BClBrI (space group P21/m, monoclinic) by rVV10 (remark: without LO-TO splitting) => highest Γ-point phonon frequency 836 cm^-1
Ta3HfC4 (space group Cmmm, orthorhombic) by HSE06 hybrid DFT (remark: without LO-TO splitting) => highest Γ-point phonon frequency 732 cm^-1
Ti2InC (space group P63/mmc), -0.75% uniaxial strain along [0001] by DFT (PBEsol) (remark: without LO-TO splitting) => highest Γ-point phonon frequency 651 cm^-1
Ga3In2P4Sb (space group R3m, rhombohedral), +0.8% biaxial strain in the (0001) plane by r2SCAN meta-GGA (remark: without LO-TO splitting) => highest Γ-point phonon frequency 364 cm^-1
NiNb (space group P4/mmm, tetragonal) by HISS (remark: without LO-TO splitting) => highest Γ-point phonon frequency 244 cm^-1
BaSe3 (barium triselenide) (space group P4/mbm, tetragonal) by PET-OMat-S+D3(BJ) (machine-learned potential) (remark: without LO-TO splitting) => highest Γ-point phonon frequency 174 cm^-1
Nb4B2SnTe (space group P-6m2, hexagonal) by DFT (PBEsol) (remark: without LO-TO splitting) => highest Γ-point phonon frequency 637 cm^-1
GaInB2N4 (space group Amm2, orthorhombic) by DFT (PBEsol) (remark: without LO-TO splitting) => highest Γ-point phonon frequency 928 cm^-1
Ge3C (space group P63mc) by HISS (remark: without LO-TO splitting) => highest Γ-point phonon frequency 692 cm^-1
AlNaPH (space group P63mc, hexagonal) by PET-OMat-S (machine-learned potential) (remark: without LO-TO splitting) => highest Γ-point phonon frequency 1622 cm^-1
wurtzite AlN (space group P63mc), +3.38% shear strain between [0001] and [11-20] by r2SCAN meta-GGA (remark: without LO-TO splitting) => highest Γ-point phonon frequency 741 cm^-1 [measured: AlN (F-43m): highest zone-centre phonon 646 cm⁻¹ (film, infrared spectroscopic ellipsometry)]
B4 magnesium selenide by r2SCAN meta-GGA (remark: without LO-TO splitting) => highest Γ-point phonon frequency 300 cm^-1
L12 AgPd3, -1.5% biaxial strain in the (001) plane by DFT (PBEsol) (remark: without LO-TO splitting) => highest Γ-point phonon frequency 227 cm^-1
Zn4Pb2S5Se (space group R3m, rhombohedral) by DFT (PBEsol) (remark: without LO-TO splitting) => highest Γ-point phonon frequency 325 cm^-1
Ru3Ti3C2N4 (space group P3m1, trigonal) by DFT (PBEsol) (remark: without LO-TO splitting) => highest Γ-point phonon frequency 709 cm^-1
BiTiS2 (space group P-6m2, hexagonal), on the lattice of TiBiSe2 by DFT-LDA (remark: without LO-TO splitting) => highest Γ-point phonon frequency 379 cm^-1
Na3KTe2 (space group P-4m2, tetragonal) by PET-OMat-S (machine-learned potential) (remark: without LO-TO splitting) => highest Γ-point phonon frequency 177 cm^-1
Pt2IrV3 (space group C2/m, monoclinic) by PET-OMat-S (machine-learned potential) (remark: without LO-TO splitting) => highest Γ-point phonon frequency 245 cm^-1
GeSi7C2 (space group R3m, rhombohedral), -3% biaxial strain in the (0001) plane by r2SCAN meta-GGA (remark: without LO-TO splitting) => highest Γ-point phonon frequency 760 cm^-1
SnSe (tin selenide) (space group P63mc, hexagonal) by DFT-LDA (remark: without LO-TO splitting) => highest Γ-point phonon frequency 208 cm^-1
Sc2InN3 (space group P-3m1), +1% uniaxial strain along [0001] by DFT (PBEsol) (remark: without LO-TO splitting) => highest Γ-point phonon frequency 611 cm^-1
PbSnAu2Ag2O4 (space group C2, monoclinic), +1% biaxial strain in the (001) plane, other dimensions held by r2SCAN meta-GGA (remark: without LO-TO splitting) => highest Γ-point phonon frequency 542 cm^-1
monoclinic HfO2 (space group P21/c), +4.5% shear strain between [100] and [010] by DFT (PBEsol) (remark: without LO-TO splitting) => highest Γ-point phonon frequency 770 cm^-1 [measured: unstrained HfO2 (P21/c): highest zone-centre phonon 773 cm⁻¹ (Raman scattering)]
Zn2AuNiSr (space group Cmcm, orthorhombic) by r2SCAN meta-GGA (remark: without LO-TO splitting) => highest Γ-point phonon frequency 220 cm^-1